DFT results

1. tetragonal HgNa$_{2}$O$_{2}$ (I4/mmm, No. 139): r2SCAN conduction-band effective mass 0.66 mₑ
2. stishovite (SiO$_{2}$), at a pressure of 4 GPa: r2SCAN average volume per atom 8 Å^3/atom; vs experiment: SiO2 (P42/mnm) at ambient pressure: volume 7.75 Å³/atom (diffraction)
3. half-Heusler TiPtGe (F-43m): r²SCAN+rVV10 average volume per atom 17 Å^3/atom
4. MgCN2 (R-3m): PBEsol calculated band gap 3.6 eV